First-principles data

r²SCAN predicts that Pb6S2Te3Se [Amm2] (remark: doubtful: the cell and its end members may not have kept one structure) has an energy of mixing from Pb3SSe2 and Pb3STe2 in the I4/mmm structure of 10.48 meV/atom.
LDA predicts that pyrite-type PdAs2 has a density of states within about 0.4 eV of the Fermi level of 0.212 states/eV per atom.
GGA-PBEsol predicts that L21 Co2FeAl (uniaxial strain ∥ [001]: -1.2%) (remark: without LO-TO splitting) has a highest zone-center phonon frequency of 365 cm⁻¹.
r²SCAN predicts that Cu2SnS3 [Imm2] (-1% isotropic strain within the (001) plane) has a lattice constant a of 3.838 Å, a lattice constant b of 11.38 Å, a lattice constant c of 5.451 Å, a density of 4.772 g/cm³, a mean distance to the nearest neighbour of 2.312 Å and a shortest distance from S to its first shell of neighbours of 2.286 Å. When unstrained Cu2SnS3 (cubic, F-43m) is measured, the density is 4.69 g/cm³ (X-ray density).
GGA-PBEsol predicts that RhNiHg2 [P4/mmm] (in the RhNiZn2 lattice) has a net magnetic moment of 0.00 μB per atom.
r²SCAN predicts that orthorhombic MgGeN2 [Pna21] has a lattice constant a of 5.497 Å, a lattice constant b of 6.606 Å, a lattice constant c of 5.171 Å, a density of 4.419 g/cm³ and a mean distance to the nearest neighbour of 1.910 Å. Measurements on it find a = 5.502, b = 6.625, c = 5.184 Å (293 K, powder XRD, on the paper's own axes) and a density of 4.41 g/cm³ (X-ray density, X-ray powder diffraction).
GW (G₀W₀@HSE06) gives Sr4HfGe3O12 [P-1] a calculated band gap of 4.97 eV.
HSE gives AgCuSb [F-43m] (remark: doubtful: it includes the strain energy of another functional's geometry) a formation energy of 0.18 eV per atom.
GGA-PBEsol predicts that ZnSnPAs [I212121] has a mean electron effective mass of 0.03 electron masses.
r²SCAN+SOC gives BaPdCdGa [R3m] a formation energy of -0.51 eV per atom.
HSE03+SOC gives Ti4RhCu [Cmmm] a calculated band gap of 0.00 eV.
HISS gives RbCrS2 [R3m] a volume of 21.4 Å³ per atom.
PET-MAD-S 1.6+D3(BJ) (machine-learned potential) gives HgAlSBr [P3m1] an elastic constant C44 of 5.07 GPa and a Poisson's ratio (Hill average) of 0.285.
HSE gives Ba2SrMn2O8 [R-3m] (+1.5% biaxial strain in the (0001) plane) a largest spin moment on one atom of 1.624 μB, an energy relative to the unstrained cell of 2.664 meV/atom and a mean in-plane stress, positive in tension of 1.845 GPa.
r²SCAN predicts that Hf2Ge [I4/mcm] (+1.5% shear strain between [001] and [110]) has a lowest optical phonon at the zone centre (negative if imaginary) of 93.04 cm⁻¹.
PET-OMAD-S (machine-learned potential) gives Sr2CaS3 [P-3m1] an elastic constant C44 of 42.96 GPa, a Poisson's ratio (Hill average) of 0.242, a longitudinal speed of sound in a polycrystal of 5.406 km/s, a transverse speed of sound in a polycrystal of 3.153 km/s and an elastic Debye temperature of 355.5 K.
HSE12+SOC predicts that Ti3Zn6Si2Ge [C2/m] has a calculated band gap of 0.00 eV.
GGA-PBEsol predicts that Lu2S3 [C2/c] has a volume of 23.1 Å³ per atom.
HSE gives Ba2HfO4 [I4/mmm] a calculated smallest direct gap of 5.053 eV.
GGA-PBEsol predicts that CaYPt2Cd [C2] has a volume of 21.3 Å³ per atom.
r²SCAN gives Ba3CaBiTe2Br [Immm] (remark: doubtful: the cell and its end members may not have kept one structure) an energy of mixing from Ba4BiTe2Br and Ca4BiTe2Br in the I4/mmm structure of 39.73 meV/atom.
r²SCAN predicts that ZrScInAl [I4/mmm] has a volume of 20.6 Å³ per atom.
r²SCAN gives NbCu5 [Cmmm] a density of states within about 0.2 eV of the Fermi level of 0.369 states/eV per atom.
PBEsol+D3 gives ordered K0.5Rb0.5ClF [Cmcm] a volume of 22.6 Å³ per atom.
GGA-PBEsol gives zincblende CdSe (uniaxial strain ∥ [111]: -1.6%) a mean lattice thermal conductivity at 300 K of 8.271 W/(m K), a lattice thermal conductivity across the c axis at 300 K of 8.327 W/(m K), a lattice thermal conductivity along the c axis at 300 K of 8.160 W/(m K) and a mean lattice thermal conductivity at 300 K with a single isotope of each element of 8.557 W/(m K). In experiments on unstrained CdSe (hexagonal, P63mc), the thermal conductivity is 6.9 W/(m K) (single crystal, along c). In experiments on unstrained CdSe (hexagonal, point group 6mm, P63mc), the thermal conductivity is 6.2 W/(m K) (single crystal, in the basal plane, 293 K). In experiments on unstrained CdSe (wurtzite, P63mc), the thermal conductivity is 6.2 W/(m K) (single crystal).
MACE-MPA-0 (machine-learned potential) predicts that Au3P2 [P-4m2] has a lowest optical phonon at the zone centre (negative if imaginary) of 22.59 cm⁻¹.
GGA-PBEsol predicts that NbPd2 [Immm] has a density of 11.10 g/cm³, a mean distance to the nearest neighbour of 2.777 Å, a lattice constant a of 2.803 Å, a lattice constant b of 3.912 Å, a lattice constant c of 8.347 Å and a mean distance from the Pd site to its 12 nearest neighbours of 2.784 Å.
optB86b-vdW gives La2ZnPtO6 [R-3] a calculated band gap of 1.84 eV.
r²SCAN predicts that ordered BaSe0.8Te0.2 [Immm] (remark: without LO-TO splitting) has a highest zone-center phonon frequency of 149 cm⁻¹.
r²SCAN predicts that ordered Mg0.5Zn0.5Se0.5S0.5 [Pna21] has a static dielectric constant of 7.7.
GGA-PBEsol predicts that Hf5Co [P4/mmm] (remark: without LO-TO splitting) has a highest zone-center phonon frequency of 163 cm⁻¹.
r²SCAN predicts that Mg2CdSnTe4 [P2/m] has a mean distance from Mg to its 6 nearest neighbours of 2.996 Å.